DFT results

compound	space group	system	expt.	functional	remark	result
isoferroplatinum (FePt₃)	-	Ru_Fe, x_Ru = 12.5%	-	PBEsol	not the ground state; doubtful	DOS near EF (about ±0.4 eV) 1.050 states/eV per atom; spin polarisation of the electronic states near the Fermi level -29.54 %; net spin magnetization integrated over the cell 28.57 Bohr magnetons; highest spin moment of any atom 3.342 Bohr magnetons
rubidium chromium chloride Rb₃Cr₂Cl₉	P6₃/mmc, no. 194	W_Cr, substitution level 1/4	-	r2SCAN	-	highest spin moment of any atom 2.648 Bohr magnetons
Pb₃SSeTe	P3m1, no. 156	Se_Pb⁰ (next to 3 S and 3 Se), 24-atom supercell	-	PBE	-	calculated largest gap near EF 0.612 eV; calculated energy separation between the highest filled and lowest empty states 0.612 eV
GeSi3	Fmm2	P substituting for Si (next to 1 Ge and 3 Si), 4.17% P	-	PBE	-	calculated energy separation between the highest filled and lowest empty states 0.000 eV
indium telluride InTe	P6₃/mmc, no. 194	atomically thin sheet, 2 layers thick	InTe (P63/mmc): band gap 2.1 eV (film, 1 layer, scanning tunnelling spectroscopy)	PBEsol+D3	-	calculated min. direct gap 1.032 eV
magnesium zinc oxide Mg₃ZnO₄	R-3m, no. 166	(11-20) surface plane, 7.5 Å slab	-	PBEsol	-	E_vac − E_VBM 4.7 eV
platinum sulfide PtS₂	P-3m1, no. 164	atomically thin sheet, 2 layers thick	-	PBE+D3(BJ)	-	CBM depth below vacuum 4.7 eV
M'-YTaO4	P2/c	-	optical gap 5.1 eV (at an unstated temperature, from absorption and luminescence, on a powder)	PBE	-	calculated E_gap 4.1 eV
C₂GeSi₃	Imm2, no. 44	(100) surface plane, 4.8 Å slab	-	PET-OMAD-S (machine-learned potential)	-	γ_surf 1.8 J/m2
pyrite-type AuSb₂	-	-	-	PBEsol+D3(BJ)	-	DOS near EF (about ±0.4 eV) 0.403 states/eV per atom
calcite CCaO₃	R-3c, no. 167	v_O⁰, 40-atom supercell, elemental reference states	-	PBEsol	-	formation enthalpy 5.0 eV
Mg₃CdCu₈ intermetallic	P-4m2, no. 115	v_Cu⁰ (site 1 of 2), 24-atom supercell	-	r2SCAN	-	DOS near EF (about ±0.4 eV) 0.352 states/eV per atom
N₈Si₃Sn₃	Pm, no. 6	-	-	PET-OMAD-S (machine-learned potential)	-	volume per atom 13 Å3/atom
InBiGaAlSb4	I-4	(100) surface, 15.9 Å film	-	MACE-MPA-0 (machine-learned potential)	doubtful: the cell's symmetry or starting geometry may have kept it from a lower structure	γ_surf 0.3 J/m2
FeCo3	-	(001) film, about 8 Å thick ({111} on the underlying cubic axes)	-	PBEsol	-	calculated E_gap 0.0 eV
zircon-type GeO₄Th	-	-	-	revTPSS	-	calculated E_gap 4.1 eV
S₂Se₃TeZn₆	P2, no. 3	-	-	r2SCAN	-	volume per atom 20 Å3/atom
HfSTe	P3m1	neutral Te-on-S antisite, 27-atom cell, from the pure elements	-	PBE+D3(BJ)	-	formation enthalpy 1.5 eV
HfZrTiN3	C2	-	-	vdW-DF-cx	-	volume per atom 11 Å3/atom
lithium bismuth oxide LiBiO₃	R-3c, no. 167	(11-20) surface plane, 8.2 Å slab	bulk LiBiO3 (Pccn): optical gap 1.7 eV (diffuse reflectance)	PBE	-	calculated min. direct gap 0.181 eV
GeN₄Si₂	P2₁/m, no. 11	(010) surface plane, 6.0 Å slab	-	PBE	-	E_vac − E_VBM 6.1 eV
CGe₂Si₃	Cm, no. 8	N_C (site 1 of 2), substitution level 1/6	-	rev-vdW-DF2	-	DOS near EF (about ±0.4 eV) 0.123 states/eV per atom
AgAl intermetallic	P-6m2, no. 187	(11-20) surface plane, 7.3 Å slab	-	PBE	-	vacuum work function 4.2 eV
η-Hf3N2	R-3m	(11-20) surface, 9.6 Å film	-	SevenNet-l3i5 (machine-learned potential)	-	γ_surf 1.6 J/m2
Sn3N4	P31c	C substituting for N (site 4 of 4), 1 in 16	undoped Sn3N4 (Fd-3m): band gap 1.6 eV (powder, soft X-ray absorption and emission spectroscopy)	HSE06@PBE	-	calculated largest gap near EF 1.438 eV; calculated energy separation between the highest filled and lowest empty states 1.438 eV; net spin magnetization integrated over the cell 1 Bohr magnetons; highest spin moment of any atom 0.254 Bohr magnetons
Zn₂Al₅ intermetallic	C2/m, no. 12	(100) surface plane, 9.4 Å slab	-	rev-vdW-DF2	doubtful: it includes the strain energy of another functional's geometry	γ_surf 1.0 J/m2
titanium vanadium tungsten silicide Ti₆VW₃Si₆	P312, no. 149	-	-	optB88-vdW	-	ΔH_mix relative to Ti₃V₂Si₃ (P63/mcm) and Ti₃W₂Si₃ (P63/mcm) -7.566 meV atom⁻¹
SrPbTiSnO6	F-43m	-	-	PBE	-	calculated E_gap 2.9 eV
Al2NP	P3m1	(11-20) surface, 8.6 Å film	-	PBEsol	-	calculated min. direct gap 1.082 eV
MoO₃-II	P2₁/m, no. 11	atomically thin sheet, 1 layer thick	-	rev-vdW-DF2	-	cleaving energy 0.3 J/m2
BInP₂	R3m, no. 160	v_In⁰, 28-atom supercell	-	r2SCAN	-	DOS near EF (about ±0.4 eV) 0.151 states/eV per atom
matlockite (ClFPb)	-	(100) surface plane, 8.1 Å slab	-	PBE+SOC	-	γ_surf 0.2 J/m2